At the G0W0+BSE level, CuKCs2F6 (Fm-3m) (-2.4% biaxial strain in the (111) plane) shows a binding energy of the first direct exciton of 4.900 eV and a lowest dipole-allowed exciton energy of 4.774 eV.
According to DFT-PBEsol, Sc2C (P-3m1) (+0.5% biaxial strain in the (0001) plane) has a frequency of the lowest Γ-point optical mode (negative values denote imaginary frequencies) of 209.4 cm^-1.
At the DFT-r2SCAN level, InSb-I (+1.2% uniaxial strain along [110]) shows an average volume per atom of 35.4 Å³/atom. Experiment gives unstrained InSb (F-43m) a volume of 33.85 Å³/atom (diffraction).
At the r2SCAN+rVV10 level, GeP (P-3m1) (remark: doubtful) shows an average volume per atom of 21.7 Å³/atom. As measured, GeP (C2/m) has a volume of 20.75 Å³/atom (90 K, diffraction).
At the r2SCAN+SOC level, Zn4OTe3 (P-43m) (+1.5% biaxial strain in the (001) plane) (remark: doubtful) shows a DOS within ~0.2 eV of E_F of 0.144 states/eV per atom.
At the SOGGA level, Al3NiLa (I4mm) shows a frequency of the lowest Γ-point optical mode (negative values denote imaginary frequencies) of 103.2 cm^-1.
According to PBEsol+D3(BJ), AlIn4P4As (Imm2) (+3% biaxial strain in the (010) plane, other dimensions held) has a calculated min. direct gap of 0.410 eV.
At the CAM-B3LYP level, ZnNaSb (F-43m) shows a calculated min. direct gap of 3.019 eV.